Simulation summary

Ni2AuSn (Fm-3m) | DFT-r2SCAN (remark: without LO-TO splitting) | top zone-centre optical mode 196 cm-1
In4GaPAs4 (R3m) | DFT-r2SCAN (remark: without LO-TO splitting) | top zone-centre optical mode 347 cm-1
TiZrSnS6 (Cm) | DFT (LDA) | atomic volume 20 Å^3/atom
RhCu2Al3 (Cmmm) | DFT-r2SCAN | electron-phonon coupling strength λ 0.246 | mean free path of electrons at 300 K 19.86 nm
TaRh (P4/nmm) | PET-OMat-S (machine-learned potential) | atomic volume 16 Å^3/atom
AgSn2Te3 (Immm), +3% uniaxial strain along [010], other dimensions held | HSE03 | mean density of states in a window of roughly ±0.2 eV centred on E_F 0.380 states/eV per atom | E(ε) − E(0) 7.066 meV/atom | uniaxial stress (tension positive) 2.476 GPa
BaSrCaWO6 (Cm) | r²SCAN+rVV10 | atomic volume 14 Å^3/atom
Ga3As2Sb (P3m1) | PET-OMAD-S (machine-learned potential) | atomic volume 25 Å^3/atom
Cd4ZnO5 (I4) | DFT-PBEsol | lowest ω_opt(Γ) (< 0 if imaginary) 110.6 cm-1
La2Al3Ga (Pmm2) | SevenNet-0 (machine-learned potential) | ΔE_f -0.6 eV atom⁻¹
ScCo3B2 (P6/mmm) | DFT-PBEsol | atomic volume 10 Å^3/atom; vs measured: volume 10.23 Å³/atom (diffraction)
ZrNiP (P-6m2) | HISS | computed energy gap 0.0 eV
HfSnPtSe6 (R3), -1.2% biaxial strain in the (0001) plane | PET-OMat-S+D3(BJ) (machine-learned potential) | lowest ω_opt(Γ) (< 0 if imaginary) 24.80 cm-1
InSn2 (C2/m) | optB86b-vdW | mean density of states in a window of roughly ±0.2 eV centred on E_F 0.531 states/eV per atom | average v_F 10.71 10⁵ m/s
TiNbC2 (R3m), on the lattice of TiCrC2 | DFT-HSE06 | lowest ω_opt(Γ) (< 0 if imaginary) 272.3 cm-1
ZrPtSSe3 (P3m1), +1.5% biaxial strain in the (0001) plane | r²SCAN+D3(BJ) | computed energy gap 0.3 eV
CoSi (Pnma), +0.5% uniaxial strain along [010] | DFT-HSE06 | mean density of states in a window of roughly ±0.2 eV centred on E_F 0.173 states/eV per atom
NbRhPb (F-43m) | LMBJ | hole eff. mass (directional harmonic avg.) 0.428 m_0
TaMo2N3 (Amm2) | DFT-PBEsol | mean density of states in a window of roughly ±0.2 eV centred on E_F 0.491 states/eV per atom | G_VRH 200.4 GPa | isotropic Young's modulus in the Voigt–Reuss–Hill (VRH) scheme 509.0 GPa | Drude ħω_p (rms average over x, y and z) 5.312 eV | directionally averaged resistivity–mean free path product 8.695 10⁻¹⁶ Ω m² | ν_VRH 0.270
Li2HgSe2 (I4/mmm) | DFT-r2SCAN | electron band mass 0.26 m_0
Pt9Al2Ga (P-3m1) | DFT-r2SCAN | mean density of states in a window of roughly ±0.4 eV centred on E_F 0.575 states/eV per atom | maximum zone-centre phonon frequency ω_max of the modelled cell 234.9 cm-1 | Pt3Al–Pt3Ga mixing energy (Pm-3m endmembers as reference) 0.393 meV/atom
Na3VH6 (R-3), on the lattice of Na3CrH6 | revTPSS | mean density of states in a window of roughly ±0.2 eV centred on E_F 0.549 states/eV per atom | spin polarization near the Fermi level 100 % | maximum atom-resolved spin moment 1.746 μB
Sn3Pb3S2Se4 (C2), +1% biaxial strain in the (010) plane | N12 (remark: without LO-TO splitting) | top zone-centre optical mode 180 cm-1
Au2Ga2SeS3 (Cm) | DFT-HSE06 | lowest ω_opt(Γ) (< 0 if imaginary) 56.23 cm-1
Ru6Zn4SiGe (C2/m) | optB88-vdW | mean density of states in a window of roughly ±0.4 eV centred on E_F 0.979 states/eV per atom
HfNbV2C4 (Pmm2) | DFT-PBEsol (remark: without LO-TO splitting) | top zone-centre optical mode 708 cm-1
Zn2Ga3InO8 (R-3m) | DFT-r2SCAN | theoretical density 6.339 g/cm^3 | avg. NN distance r_NN 2.000 Å | lattice parameter a 5.946 Å | lattice parameter c 14.96 Å | average nearest-neighbor distance at the 6-coordinate In site 2.133 Å
Be4SO7 (F-43m) | DFT-PBEsol | aggregate compressional wave velocity V_P 11.00 km/s | speed of sound (shear waves, polycrystal) 6.517 km/s | elastic-constant Debye temperature T_D 1080 K
ZnInGaTe4 (I-4) | DD-r²SCANH | computed energy gap 2.0 eV
Ti2SiGe (P2/m) | r²SCAN+SOC | atomic volume 15 Å^3/atom
MgTe (R3m), at 1 GPa | DFT-HSE06 | computed energy gap 3.4 eV; vs measured: MgTe (F-43m) at ambient pressure: band gap 3.5 eV (quoted in the Experimental column of Table 1)
BaSnO3 (R-3) | DFT-r2SCAN | static dielectric constant 12; vs measured: BaSnO3 (Pm-3m): static permittivity 18 (298 K, at 2.5 MHz)